Cr2Pt9Cu (P4/mmm, #123) by GGA-PBEsol => volume 14.3 Å³/atom
Cu2Al3 (P-3m1, #164) by PET-OMat-S (machine-learned potential) => volume 14.9 Å³/atom
Cr2GaC MAX phase (P6_3/mmc, #194), -1% biaxial strain in the (0001) plane by PET-MAD-S 1.6 (machine-learned potential) => volume 10.7 Å³/atom
B4NP2As (P3m1, #156), at 10 GPa by TPSS => volume 10.3 Å³/atom
Lu3AlO6 (R3, #146), at 9 GPa by GGA-PBEsol => volume 11.4 Å³/atom
Pt7Ni5 (Pmm2, #25), -1% biaxial strain in the (010) plane by PET-OMat-S (machine-learned potential) => volume 13.7 Å³/atom
ordered Ba1.5Sr1.25Ca0.25Mg (C2/m, #12), +1% biaxial strain in the (010) plane by r²SCAN => volume 50.0 Å³/atom
Ti3VMoN5 (R3m) by GGA-PBEsol => volume 9.2 Å³/atom
W2MnPtNi2 (P4mm, #99), -0.8% biaxial strain in the (100) plane by GGA-PBEsol => volume 13.0 Å³/atom
ordered KCaAs0.25P0.75 (Amm2, #38) by HSE => volume 32.0 Å³/atom
BaAu2AlSn (P4/nmm, #129) by PET-MAD-S 1.6 (machine-learned potential) => volume 24.5 Å³/atom
cubic perovskite TlCdF3 by SevenNet-l3i5 (machine-learned potential) => volume 18.2 Å³/atom
Sr2Li2STeF2 (P4mm) by r2SCAN+rVV10 => volume 19.5 Å³/atom
SbAsTe3 (C2/m) by rVV10 => volume 32.0 Å³/atom
ordered Zn0.2Hg0.8Se0.4Te0.6 (I-4m2, #119) by Stillinger-Weber (force field) => volume 30.3 Å³/atom
BaSb (C2/m, #12) by PET-MAD-S 1.6 (machine-learned potential) => volume 39.9 Å³/atom
NpAsS (P4/nmm, #129) by PET-OMat-S (machine-learned potential) => volume 20.1 Å³/atom
Sc6AsN5 (P31m), +0.5% biaxial strain in the (0001) plane by HSE => volume 15.8 Å³/atom
Ba2In2O5 (C2/m, #12) by MACE-MPA-0 (machine-learned potential) => volume 18.2 Å³/atom; vs experiment: Ba2In2O5 (Ima2): volume = 16.97 Å³/atom (diffraction)
Li2SOH2 (Pm, #6) by GGA-PBEsol => volume 11.5 Å³/atom
TiAu4 (I4/m, #87), +0.5% uniaxial strain along [100] by r²SCAN => volume 17.0 Å³/atom
alpha-Np by BEEF-vdW => volume 18.6 Å³/atom; vs experiment: volume = 19.22 Å³/atom (diffraction)
Ba3GeAlSn2 (Imm2, #44), -3% uniaxial strain along [100] by r²SCAN => volume 34.5 Å³/atom
D022 TiAl3 (I4/mmm, #139) by GGA-PBEsol => volume 15.6 Å³/atom